Zn₂GaO₂N in Cmc2₁, no. 36; the study of doping limits (r2SCAN+rVV10, against HSE06's band edges); p-type Fermi-level pinning energy above the valence-band maximum: 1.91 eV; n-type dopability limit below the conduction-band minimum (CBM): -0.645 eV
Sc2TiN in Immm; r2SCAN meta-GGA; formation energy: -1.04 eV/atom
Ba4P3 in Pbam; r2SCAN+rVV10; crystal density: 4.55 g/cc; energy above the convex hull of competing phases: -1 meV atom⁻¹; atomisation energy per atom: 4.07 eV/atom
InAsSe in P3m1, no. 156; r2SCAN meta-GGA; magnetic moment: 0.00 μB/atom
stannite copper zinc germanium selenide; r2SCAN+rVV10; crystal density: 5.62 g/cc; energy above the convex hull of competing phases: 9 meV atom⁻¹; atomisation energy per atom: 3.52 eV/atom; vs lab value: density 5.48 g/cm³ (stannite, pycnometry)
CsCuS₄ in P2₁2₁2₁, no. 19; r2SCAN meta-GGA; crystal density: 3.36 g/cc; energy above the convex hull of competing phases: 1 meV atom⁻¹; atomisation energy per atom: 3.26 eV/atom
MnVO₄ in Cmcm, no. 63; HSE06 hybrid DFT; calculated minimum direct energy gap: 1.71 eV
thallium tungstate (Tl₂WO₄) in C2, no. 5; r2SCAN meta-GGA; formation energy: -1.76 eV/atom; vs lab value: Tl2WO4 (phase not stated): formation enthalpy -1159 kJ/mol (298 K)
Zr₅BN₄ in I4/m, no. 87, Ga in dilute solid solution; r2SCAN meta-GGA; N-site substitutional solution enthalpy of Ga: 2.33 eV; E_sol(Ga_N) at the solubility limit: 3.66 eV; relaxation volume of Ga on the N site: 14.8 Å³
K₃SbSe₃ in P2₁3, no. 198; r2SCAN+rVV10; modulus of rigidity: 10 GPa; Young's modulus: 24 GPa
V2RuGe in Ama2; r2SCAN meta-GGA (remark: the magnetic order is undecided); max. atomic moment: 0.47 μB; magnetization: 0.00 T; absolute spin polarisation at the Fermi level: 0.00 %; energy by which FM order is favored over the best competing order: -4 meV per magnetic atom
InPaO₄ in I4₁/amd, no. 141; HSE06 hybrid DFT; calculated energy band gap: 3.88 eV
Sm₃WO₇ in C222₁, no. 20; r2SCAN meta-GGA; modulus of rigidity: 67 GPa; Young's modulus: 170 GPa
copper(I) tetracyanoborate (CuBC₄N₄) in P-43m, no. 215, Ge(N); the study of a defect (r2SCAN, along one configuration coordinate); defect luminescence FWHM at 300 K: 0.26 eV; defect Huang-Rhys factor S: 1.5
NbWSeS₃ in Pm, no. 6; r2SCAN+rVV10; magnetic moment: 0.00 μB/atom
stannite Cu₂CdSnTe₄, (0 0 1)-oriented surface; r2SCAN meta-GGA (remark: may be polar); surface formation energy: 0.77 J/m²
Ba₂BiInS₅ in Cmc2₁, no. 36; r2SCAN+rVV10; crystal density: 5.15 g/cc; energy above the convex hull of competing phases: -21 meV atom⁻¹; atomisation energy per atom: 4.30 eV/atom; vs lab value: density 5.118 g/cm³ (single crystal, 293 K, X-ray density, single-crystal X-ray diffraction)
In3GaO6 in R-3; r2SCAN+rVV10; crystal density: 7.00 g/cc; energy above the convex hull of competing phases: 18 meV atom⁻¹; atomisation energy per atom: 4.76 eV/atom
Ti7SiN8 in Fm-3m; r2SCAN meta-GGA; formation energy: -1.67 eV/atom
BaY₂MgO₅ in Pnma, no. 62; r2SCAN+rVV10; bulk modulus K: 139 GPa
scheelite-type LuVO4 in I41/a; HSE06 hybrid DFT; calculated energy band gap: 4.33 eV; vs lab value: LuVO4 (I41/amd): optical gap 3.76 eV (at an unstated temperature, by optical absorption, on a single crystal)
Cu2CdSnSeS3 in Cm, (221) surface; r2SCAN+rVV10; depth of the valence band maximum below the vacuum level in semilocal DFT: 5.40 eV; electron affinity (semilocal DFT): 5.04 eV
Zr3SiC in Cmcm; r2SCAN meta-GGA; bulk modulus K: 156 GPa
Cu₂GeSe₂S in Imm2, no. 44; r2SCAN+rVV10; crystal density: 5.35 g/cc; energy above the convex hull of competing phases: 33 meV atom⁻¹; atomisation energy per atom: 3.76 eV/atom; electronic density of states at the Fermi level N(EF): 0.15 per eV per atom